How well do first-principles methods describe CuAu-I-type MnPt?

Resistivity at 300 K: calculated: PBEsol 11 μΩ cm | lab: 21 μΩ cm (polycrystal, 300 K)
Volume: calculated: r2SCAN+D4 14.57 Å³/atom; r2SCAN+D3 14.48 Å³/atom; vdW-DF2 15.99 Å³/atom; PET-OMATPES (a learned potential that was trained on r2SCAN), at its own relaxed structure and not DFT's 15.03 Å³/atom; HSE06 15.25 Å³/atom; LDA 13.3 Å³/atom; AM05 13.88 Å³/atom; r2SCAN 14.71 Å³/atom; PBE0 15.09 Å³/atom; MACE-MPA-0 (a learned potential that was trained on PBE), at its own relaxed structure and not DFT's 15.01 Å³/atom; PBEsol 13.9 Å³/atom; HISS 15.36 Å³/atom; MS-PBEl 14.41 Å³/atom; PBE 14.63 Å³/atom | lab: 14.66 Å³/atom (diffraction); 13.79 Å³/atom (diffraction)
Band gap: calculated: PBEsol 0.00 eV; LDA 0.00 eV; PBE 0.00 eV; r2SCAN 0.00 eV; RPBE 0.00 eV; HSE06 0.00 eV; revPBE 0.00 eV; HSE03 0.00 eV; optB86b-vdW 0.00 eV; AM05 0.00 eV; MS2 0.00 eV; TM 0.00 eV; HSE12 0.00 eV; rev-vdW-DF2 0.00 eV | lab: 0 eV (metallic, no gap)
Lattice constant c: calculated: r2SCAN+D4 3.651 Å; PBEsol 3.691 Å; revTPSS 3.675 Å; HSEsol 3.624 Å; revPBE 3.728 Å; rev-vdW-DF2 3.694 Å; SCAN 3.663 Å; AM05 3.679 Å; HSE06 3.649 Å; vdW-DF3-opt2 3.692 Å; PBE0 3.65 Å; r2SCAN+rVV10 3.647 Å; r2SCAN 3.658 Å; PBE 3.719 Å | lab: 3.665 Å (L1_0, primitive tetragonal cell)
Lattice constant a: calculated: HSE06 2.877 Å; r2SCAN 2.84 Å; optB88-vdW 2.811 Å; r2SCAN+rVV10 2.82 Å; vdW-DF3-opt2 2.782 Å; revPBE+D3 2.765 Å; rev-vdW-DF2 2.786 Å; LDA 2.713 Å; PBE 2.8 Å; r2SCANh 2.858 Å; PBE0 2.876 Å; LAK 2.926 Å; RPBE 2.84 Å; PBEsol 2.744 Å | lab: 2.827 Å (β1, primitive tetragonal, 50 at.% Pt, c/a = 1.298, X-ray diffraction)